DFT results

crystal & space group & case & experimental value & method & remark & result \\
\hline
Zn$_{5}$CdO$_{6}$ & P3m1 & neutral O monovacancy (site 5 of 6), 36-atom supercell, referenced to the pure elements & - & optB88-vdW & doubtful: it includes the strain energy of another functional's geometry & formation energy 4.59 eV \\
ordered GaP$_{0.25}$As$_{0.75}$ & P3m1 & Sn at the Ga position (site 3 of 4), 1-in-16 replacement & - & DFT (PBE) & - & lattice constant a 4.053 Å; lattice constant c 13.23 Å; mean distance from the doped site to its 4 nearest neighbours 2.623 Å; change in volume per atom 2.341 % \\
HgCd$_{3}$Se$_{2}$S$_{2}$ & Pm & - & - & PBE+D3(BJ) & doubtful: it includes the strain energy of another functional's geometry & energy of mixing from Cd3HgSe4 and Cd3HgS4 in the Pm structure 3.153 meV/atom \\
CuBiOTe & P4/nmm & - & - & DFT (r2SCAN) & doubtful: it includes the strain energy of another functional's geometry & formation energy -0.62 eV per atom \\
SnGeS2 & Pmc21 & sheet, 4 layers & - & DFT (r2SCAN) & - & calculated band gap 0.51 eV \\
Pb3Si5 & R3m & (11-20) surface, 8.6 Å film & - & DFT (PBE) & - & mean distance to the nearest neighbour 2.558 Å; distance between the film's outermost nuclei 7.688 Å; shortest distance between two atoms 2.314 Å \\
α-quartz SiO2 & P3221 & - & SiO2 (P42/mnm): optical gap 8.75 eV (single crystal, 290 K, optical absorption threshold) & PBEsol+D3(BJ) & - & calculated smallest direct gap 6.120 eV \\
Mg$_{2}$CaSb$_{2}$ & P-3m1 & - & - & HSE06@PBE & - & calculated smallest direct gap 1.991 eV \\
rock-salt lead telluride & Fm-3m & (001)-oriented surface, 9.6 Å thick & - & DFT (PBE) & doubtful: it includes the strain energy of another functional's geometry & surface energy 0.19 J/m² \\
HgZn4Se3Te2 & R3m & - & - & PET-OMAD-S (machine-learned potential) & - & volume 25.7 Å³ per atom \\
titanium trisulfide & - & neutral Ti monovacancy in a sheet, 32-atom supercell & - & hybrid DFT (HSE06) & doubtful & ionization energy 5.42 eV \\
tin monoxide & Pmn2$_{1}$ & freestanding sheet, layer count 2 & SnO (P4/nmm): electron affinity 3.8 eV (printed film about 4 nm thick, UPS) & PBEsol+D3 & - & electron affinity 3.27 eV \\
Cd$_{4}$HgZn$_{3}$Te$_{8}$ & C2 & - & - & PBEsol+D3(BJ) & doubtful: it includes the strain energy of another functional's geometry & energy of mixing from ZnCdTe2 and HgCdTe2 in the I-42d structure 2.550 meV/atom \\
PdCo$_{3}$ & Imm2 & (100)-oriented surface, 3.9 Å thick & - & DFT (PBEsol) & - & work function 4.67 eV \\
manganese disulfide & Pa-3 & (001)-oriented surface, 10.9 Å thick & - & DFT (PBEsol) & - & magnetic moment 0.63 μB per atom \\
NiPdGeSi & Pmn2$_{1}$ & (010)-oriented surface, 11.1 Å thick & - & DFT (PBE) & - & work function 4.59 eV \\